Crystal; Space group; System; experimental value; Theory; Result
Sr3As4; #43; -; -; fully quasi-harmonic phonons in HSE06 (with r2SCAN's k-mesh correction); HSE06 fully quasi-harmonic mean linear CTE at 300 K 17.5 ppm/K
HoWB4; #55; -; -; r2SCAN; "calculated density 10.35 g/cm³; signed distance to the hull of all other phases (positive above) -49 meV atom⁻¹"
defect chalcopyrite ZnGa2S4; -; -; -; r2SCAN+rVV10; bulk modulus B 54 GPa
Na2AgP; #63; (001) slab; -; r2SCAN+rVV10; surface energy γ 0.7 J/m²
tetragonal TlSe; -; -; thermal conductivity 0.5 W/(m K) (300 K); r2SCAN+rVV10; "κph,a (300 K, r2SCAN BTE) 0.37 W m⁻¹ K⁻¹; r2SCAN lattice thermal conductivity κL in the b direction at 300 K from the phonon Boltzmann equation 0.37 W m⁻¹ K⁻¹; lattice thermal conductivity κL in the c direction at 300 K from the phonon BTE with the r2SCAN functional 0.95 W m⁻¹ K⁻¹; phonon mean-free-path at a normalised accumulated thermal conductivity of 0.5 at 300 K (Peierls–Boltzmann equation, r²SCAN) 3.5 nm; directionally averaged lattice thermal conductivity κl at 300 K for a monoisotopic composition (Peierls–Boltzmann equation, r2SCAN) 0.57 W m⁻¹ K⁻¹; relative weight of four-phonon processes in the scattering of heat-conducting phonons at 300 K (r2SCAN Boltzmann transport) 33.3 %"
Li4Pd3Cu2; #2; pair: Cu Pd; -; PET-MAD, in a cluster expansion on structures that the potential relaxed and DFT didn't; "order–disorder Tc (MLIP cluster expansion) 640 K; temperature of complete disorder from a cluster expansion fitted to a machine-learned potential 1960 K; antisite concentration at 1000 K from a cluster expansion fitted to a machine-learned potential 52 %; cluster-expansion ordering energy based on a machine-learned interatomic potential 35 meV atom⁻¹"
Sr2In2SeS4; P-3m1; -; -; r2SCAN+rVV10; largest eigenvalue of κ_lat (r2SCAN, phonon BTE, T = 300 K) 6.31 W m⁻¹ K⁻¹
MgP2O6; #15; -; -; r2SCAN; "rigidity modulus 58 GPa; modulus of elasticity in tension 142 GPa"
Sc4ZnAl3; #166; (10-14) slab; -; r2SCAN; surface energy γ 1.6 J/m²
InGaN2; #26; -; -; HSE06; mean atomic volume 13 Å³/atom
Sr2CaUO6; #14; temperature: 300, mass of: Sr, mass: 40.1; -; Boltzmann equation in r2SCAN, with Sr's mass set to 40.1; "coherence fraction κC/(κP + κC) at 300 K from r2SCAN BTE calculations with one element's mass modified 14.59 %; Γ_4ph/Γ_total of heat-carrying phonons at 300 K (r2SCAN, BTE, mass of one element changed) 12.9 %; κ-weighted median phonon MFP at 300 K with mass substitution on one element (Boltzmann transport, r2SCAN meta-GGA) 31.7 nm; r2SCAN phonon thermal conductivity in the a direction at 300 K from Boltzmann transport theory with one element's mass artificially altered 3.47 W m⁻¹ K⁻¹; r2SCAN lattice thermal conductivity κ_lat in the b direction at 300 K from the Boltzmann transport equation with one element's mass altered 3.22 W m⁻¹ K⁻¹; c-axis lattice thermal conductivity at 300 K from the Boltzmann transport equation in r2SCAN with the atomic mass of one element altered 3.27 W m⁻¹ K⁻¹"
alpha-Pt2Si; -; -; -; r2SCAN; "spectral bandwidth of optical hyperbolicity 0.00 eV; CIELAB chroma C*ab 4; CIELAB L* 82; CIE a* 1; b* color value (+ yellow, − blue) 3; minimum ħω_p over polarizations 6.19 eV"